SCAN+rVV10 gives ZrRb₂Cl₆ (I4/m) a V/N of 28.1 A^3/atom. When ZrRb2Cl6 (Fm-3m) is measured, the volume is 29.29 Å³/atom (diffraction). MACE-MPA-0 (machine-learned potential) gives a neutral tellurium vacancy defect (site 3 of 4) in ordered Mg₀.₂₅Cd₀.₇₅Se₀.₅Te₀.₅ (P3m1) (48-atom cell, chemical potentials of the pure elements) a formation enthalpy of 3.67 eV. HSE12s gives the (010) surface of Cd4SSe3 (C2/m) (3.9 Å film) (remark: doubtful: this k-mesh is coarse for a metal) an electron affinity of 4.03 eV. DFT-HSE06 gives the NiTaHfSi₂(0 1 0) surface (C2/m) (7.6 Å thick) a workfunction of 4.42 eV. DFT-r2SCAN predicts that the (001) surface of α-Sr2VO4 (I4/mmm) (18.9 Å film) has an average nearest-neighbour interatomic distance of 2.110 Å, a vertical distance between the film's topmost and bottommost nuclei of 16.67 Å and a minimum interatomic distance of 1.901 Å. DFT-HSE06 predicts that a neutral calcium vacancy defect in TaBiCa₂O₆ (R3̄) (30 atoms per supercell) has a calculated maximum gap around the Fermi energy of 1.988 eV and a calculated energy separation between the highest filled and lowest empty states of 1.637 eV. DFT-r2SCAN gives the (001) surface of Au2Ga5 (C2/c) (9.8 Å film) a DOS within ~0.2 eV of EF of 0.299 states/eV per atom. r2SCAN+SOC gives substitutional chlorine on the nitrogen site (next to 3 Hf and 3 Zr) in ordered Hf₀.₃₇₅Zr₀.₅Ti₀.₁₂₅N (R3̄m) (substituted fraction x = 1/16) (remark: doubtful: it includes the strain energy of another functional's geometry) a ΔE_sub of 4.97 eV. DFT-HSE06 gives WAl₂O₆ (P4₂/mnm) a calculated maximum gap around the Fermi energy of 3.027 eV and a calculated energy separation between the highest filled and lowest empty states of 3.027 eV. MGGAC gives a neutral aluminum vacancy defect (site 3 of 3) in Al₁₂Sr (I4/mmm) (52 atoms per supercell) a DOS within ~0.4 eV of EF of 0.371 states/eV per atom. DFT-PBEsol predicts that the hexagonal YSi₂(101̄1) surface (13.1 Å thick) has a workfunction of 4.09 eV. When YSi2 (phase not stated) is measured, the work function is 3 eV. DFT-HSE06 gives a neutral V vacancy in V3Mo5 (Im-3m) (32-atom cell) a DOS within ~0.4 eV of EF of 0.590 states/eV per atom. DFT-PBEsol predicts that the Ni₃Ta(0001) surface (P6₃/mmc) (8.5 Å thick) has a specific surface energy of 2.48 J m-2. DFT-r2SCAN predicts that In₃Pt₂ (P3̄m1) has a DOS within ~0.4 eV of EF of 0.232 states/eV per atom. DFT-r2SCAN predicts that the SnPbSe₂(112̄0) surface (R3̄m) (8.5 Å thick) has an electron affinity of 3.53 eV. PBEsol+DMFT gives a 2D form of VSiTe (P4/nmm) (2-layer stack) a calculated bandgap energy of 0.00 eV.